Computed values

Within SevenNet-l3i5 (machine-learned potential), Nb4BPTe2 in No. 164 (remark: without LO-TO splitting) is found to have a maximum zone-center phonon frequency (no LO-TO splitting) of 490 1/cm.
A free-standing 2D crystal of ordered ZrSe1.5S0.5 was studied in DFT (PBEsol), where its ionisation energy equals 5.67 eV.
zinc-blende HgSe in F-43m (+0.75% biaxial strain in the (001) plane) was studied in Stillinger-Weber (force field), where its volume per atom equals 28.3 Å^3/atom. In experiments on unstrained HgSe (F-43m), the volume is 27.98 Å³/atom (diffraction).
Within rSCAN, MgLu2O4 in No. 139 is found to have a calculated bandgap energy of 3.87 eV.
Within DFT (r2SCAN), Au2ClBr in P3m1 is found to have a ΔH_f of 0.02 eV per atom.
La2AlLuO6 in No. 156 was studied in SevenNet-0 (machine-learned potential) (remark: without LO-TO splitting), where its maximum zone-center phonon frequency (no LO-TO splitting) equals 730 1/cm.
ordered Sc0.75In0.25N in No. 166 (-3% [0001] uniaxial strain) was studied in PET-MAD-S 1.6 (machine-learned potential), where its volume per atom equals 11.4 Å^3/atom.
Within LAK, HfVTi2O8 in No. 35 (-0.5% (100) biaxial strain) is found to have a total magnetic moment per atom of 0.08 μB per atom.